Calculated properties

* CaO (calcium oxide), silicon substituting for oxygen (SiO), substituted fraction x = 1/16: HSE (remark: doubtful) computed largest energy gap near the Fermi level 1.502 eV; vs lab value: undoped CaO (Fm-3m): band gap = 7.0 eV
* As1 Ba2 O1 P1 Zn2 [Cm], mercury substituting for zinc (HgZn) (site 2 of 2), substituted fraction x = 1/8: GGA-PBEsol computed largest energy gap near the Fermi level 0.664 eV, computed HOMO-LUMO gap 0.664 eV
* Al1 P1 Si1 [P3m1], gallium substituting for aluminum (GaAl) (next to 3 P and 1 Si), substituted fraction x = 1/18: mTASK computed largest energy gap near the Fermi level 2.017 eV, computed HOMO-LUMO gap 2.017 eV
* BeZn3Se4 [P-43m], As substituting for Se, 1 in 16: r2SCAN+D4 computed largest energy gap near the Fermi level 2.311 eV, computed HOMO-LUMO gap 0.000 eV
* cuprite cuprous oxide, gallium substituting for copper (GaCu), substituted fraction x = 1/16: HSE computed largest energy gap near the Fermi level 1.348 eV, computed HOMO-LUMO gap 1.348 eV; vs lab value: undoped Cu2O (Pn-3m): band gap = 2.17 eV (0 K)
* corundum-type indium sulfide: HSE computed largest energy gap near the Fermi level 1.451 eV, computed HOMO-LUMO gap 1.451 eV; vs lab value: In2S3 (beta, tetragonal, I41/amd): band gap = 2.0 eV (single crystal, optical absorption)
* F6 Ni1 Zr1 [R$\bar{3}$], neutral missing nickel atom (VNi), 32-atom supercell: GGA-PBEsol computed largest energy gap near the Fermi level 3.240 eV, computed HOMO-LUMO gap 0.000 eV
* Al6 Ga1 Sb7 [R3m], neutral gallium on the antimony site (GaSb) (site 2 of 7), 42-atom supercell: HSE (remark: doubtful) computed largest energy gap near the Fermi level 0.695 eV
* SrAg2S2 [I41/amd], neutral Ag vacancy, 30-atom cell: PBEsol+D3 computed largest energy gap near the Fermi level 1.624 eV, computed HOMO-LUMO gap 0.000 eV
* MgCd4HgTe6 [Cm], neutral Mg interstitial, 36-atom cell: GGA-PBEsol computed largest energy gap near the Fermi level 0.426 eV, computed HOMO-LUMO gap 0.426 eV
* Ge7 S3 Se4 [Cm], neutral missing germanium atom (VGe) (site 5 of 7), 42-atom supercell: HSE computed largest energy gap near the Fermi level 0.515 eV, computed HOMO-LUMO gap 0.000 eV
* AgC$_4$N$_3$ (silver tricyanomethanide) [Ima2]: r2SCAN+rVV10 (remark: doubtful: it relaxed to a cell whose proportions differ from the given one's by over 8%) computed largest energy gap near the Fermi level 3.678 eV, computed HOMO-LUMO gap 3.678 eV